Calculated properties

When Ba2AuTlO4 (P4/mmm, tetragonal) is calculated with PBEsol, the E_f is -1.61 eV per atom.
We ran TM on eta-AuSn4 (Ccce, orthorhombic) and found that its DOS within ~0.2 eV of E_F is 0.440 states/eV per atom.
When Al5PAs3Sb (R3m) is calculated with r2SCAN, the average volume per atom is 23.6 Å³ per atom.
Measurements on MgTa2O6 (P42/mnm) find a band gap of 4.28 eV (absorption edge in optical transmission). When MgTa2O6 (C2/m, monoclinic) is calculated with HSE06, the calculated energy band gap is 6.16 eV.
We ran DD-RSH-CAM on KSr2O6I (R-3, rhombohedral) (under biaxial strain of +1.5% in the (11-20) plane, other dimensions fixed) and found that its calculated min. direct gap is 7.323 eV.
When Ra2ZnTeO6 (Fm-3m, cubic) is calculated with r2SCAN (remark: without LO-TO splitting), the highest phonon wavenumber at q = 0 (without LO–TO splitting) is 657 cm-1.
When In2GaAlSb3As (P1, triclinic) (+2% biaxial strain parallel to (001)) is calculated with PET-MAD-S 1.6 (machine-learned potential) (remark: without LO-TO splitting), the highest phonon wavenumber at q = 0 (without LO–TO splitting) is 316 cm-1.
When MgYAlSi2 (P3m1, trigonal) is calculated with WC, the DOS within ~0.2 eV of E_F is 0.187 states/eV per atom.
When Pt2Ge (P63/mmc) is calculated with SevenNet-l3i5 (machine-learned potential) (remark: doubtful: it relaxed to a cell whose proportions differ from the given one's by over 8%), the E_f is -0.31 eV per atom.
We ran rev-vdW-DF2 on HfIr2Cu (P4/mmm, tetragonal) (remark: without LO-TO splitting) and found that its highest phonon wavenumber at q = 0 (without LO–TO splitting) is 191 cm-1.
In the lab, LiO (P63/mmc) shows a volume of 8.37 Å³/atom (diffraction). We ran PBEsol on LiO (P-62m, hexagonal) and found that its average volume per atom is 8.0 Å³ per atom.
When SrCaAuAs (F-43m, cubic) is calculated with r2SCAN+D3(BJ), the calculated min. direct gap is 0.850 eV.
Experimentally, Ba2ZnO3 (C2/c) has a volume of 17.36 Å³/atom (diffraction). We ran vdW-DF-cx on Ba2ZnO3 (Immm, orthorhombic) and found that its average volume per atom is 17.2 Å³ per atom.
We ran SevenNet-l3i5 (machine-learned potential) on Zr4Te3Se (I4mm, tetragonal) and found that its E_f is -0.93 eV per atom.
When Cd2BiSbO6 (R-3, rhombohedral) is calculated with SevenNet-0 (machine-learned potential), the bulk modulus is 113 GPa.
When 4Hb-TaS2 (+1% biaxial strain parallel to (0001)) is calculated with rVV10, the min. optical phonon freq. at Γ (imag. as negative) is 18.85 cm-1.
When MgCd2Te3 (Pm, monoclinic) is calculated with MACE-MPA-0 (machine-learned potential), the average volume per atom is 36.2 Å³ per atom.
When BaSrGe4As4 (P2/m) is calculated with rVV10 (remark: without LO-TO splitting), the highest phonon wavenumber at q = 0 (without LO–TO splitting) is 204 cm-1.
When Ba4Au2AsP (P2/m, monoclinic) is calculated with PBEsol+D3 (remark: doubtful: it includes the strain energy of another functional's geometry), the E_f is -0.76 eV per atom.
We ran HSE06 on Li2AgCl3 (Immm, orthorhombic) and found that its average volume per atom is 19.5 Å³ per atom.
We ran LDA on RbCsO (F-43m, cubic) (remark: without LO-TO splitting) and found that its highest phonon wavenumber at q = 0 (without LO–TO splitting) is 177 cm-1.
When Mo2BGa (P6_3/mmc, hexagonal) is calculated with SG4, the DOS within ~0.2 eV of E_F is 0.539 states/eV per atom.
When In2TaAsO8 (Cmmm, orthorhombic) (with the lattice vectors of Ga2TaAsO8) is calculated with HSE06, the calculated energy band gap is 3.56 eV.
When Ga3AlAs2Sb2 (Pmm2, orthorhombic) (under biaxial strain of +1.6% in the (100) plane, other dimensions fixed) is calculated with r2SCAN (remark: without LO-TO splitting), the highest phonon wavenumber at q = 0 (without LO–TO splitting) is 345 cm-1.
When Cs4CuBr3 (Cmmm, orthorhombic) is calculated with HSE06, the calculated energy band gap is 2.77 eV.
We ran r2SCAN+D3(BJ) on C5P4 (R3c, rhombohedral) (at a pressure of 1 GPa) and found that its min. optical phonon freq. at Γ (imag. as negative) is 40.05 cm-1.
We ran PBEsol on AlGa5N6 (R3, rhombohedral) and found that its calculated energy band gap is 2.26 eV.
We ran PBEsol on RhMg (R-3m) and found that its bulk modulus is 129 GPa.
When rhombohedral ZnIn2S4 (R3m) is calculated with rVV10 (remark: without LO-TO splitting), the highest phonon wavenumber at q = 0 (without LO–TO splitting) is 341 cm-1.
When FePt2Ni (P4/mmm, tetragonal) (-0.5% biaxial strain parallel to (001)) is calculated with HSE06, the magnetic moment per atom is 1.41 Bohr magnetons per atom.
We ran r2SCAN+D3(BJ) on Lu2NbPO8 (P-42m, tetragonal) (remark: doubtful: the cell and its end members may not have kept one structure) and found that its excess enthalpy over a mechanical mixture of P4/nbm LuPO4 and P4/nbm LuNbO4 is 24.84 meV atom⁻¹.
We ran PBEsol on WTiV2C4 (Pmm2, orthorhombic) and found that its DOS within ~0.2 eV of E_F is 0.642 states/eV per atom, its G_H is 107.8 GPa, its Young's modulus (Voigt–Reuss–Hill average) is 288.8 GPa, its Poisson's ratio (Hill) is 0.340, its aggregate compressional wave velocity V_P is 7.380 km s⁻¹ and its transverse wave speed c_T in a polycrystalline solid is 3.635 km s⁻¹.